DFT results

According to revTPSS, α-manganese sesquioxide (space group Pbca) has a theoretical band gap E_g of 0.00 eV. In the lab, Mn2O3 (ζ, perovskite, P-1) shows a band gap of 0.45 eV (direct). According to revPBE+D3, Li2MoO4 (space group R-3) has a theoretical band gap E_g of 4.39 eV. According to G0W0 from r²SCAN+U, rocksalt vanadium monoxide (space group Fm-3m) (on the r2SCAN+U structure) has a theoretical band gap E_g of 2.84 eV. According to G0W0 from HSE06, layered LCO (space group R-3m) (on the r2SCAN+U structure) has a theoretical band gap E_g of 4.41 eV. At the revPBE level, NaVSi2O6 (space group C2/c) shows a theoretical band gap E_g of 0.30 eV. At the DD-RSH-CAM level, geikielite (MgTiO3) (space group R-3) (on the r2SCAN structure) shows a theoretical band gap E_g of 6.77 eV. In the lab, it shows a band gap of 3.7 eV (geikielite). At the TASK level, orthorhombic barium orthosilicate (on the r2SCAN structure) shows a theoretical band gap E_g of 6.64 eV. At the B3LYP level, Li6Rb5B11O22 (space group C2) (on the r2SCAN structure) shows a theoretical band gap E_g of 6.39 eV. At the revPBE+D3 level, hübnerite (manganese(II) tungstate) (remark: D3 may have made this false) shows a theoretical band gap E_g of 1.35 eV. According to an optimally tuned hybrid, boron carbide (B4C) (space group Cm) (on the r2SCAN structure) has a theoretical band gap E_g of 4.09 eV. When B4C (icosahedral, R-3m) is measured, the band gap is 2.0 eV. At the HSE06+D3 level, caesium carbonate (Cs2CO3) (space group P21/c) shows a theoretical band gap E_g of 5.22 eV. According to HSEsol, rhombohedral BiFeO3 (space group R3c) has a theoretical band gap E_g of 3.44 eV. According to vdW-DF-cx, sodium nitrite (NaNO2) (space group Imm2) has a theoretical band gap E_g of 2.49 eV. In experiments on it, the optical gap is 3.22 eV (77 K, optical absorption onset). At the HISS level, lanthanum copper oxyselenide (LaCuOSe) (space group P4/nmm) (on the r2SCAN structure) shows a theoretical band gap E_g of 3.17 eV. When it is measured, the band gap is 2.8 eV (powder, diffuse reflectance absorption edge). At the HSE06 hybrid DFT level, sodium trihydrogen selenite (NaH3Se2O6) (space group P21/c) (on the r2SCAN structure) shows a theoretical band gap E_g of 5.80 eV. In experiments on it, the optical gap is 4.95 eV (α, single crystal, 293 K, optical absorption edge). According to PBE0, Tl2O3 (space group Ia-3) has a theoretical band gap E_g of 0.91 eV. Measurements on Tl2O3 (Ia-3) find a band gap of 1.4 eV (degenerate n-type).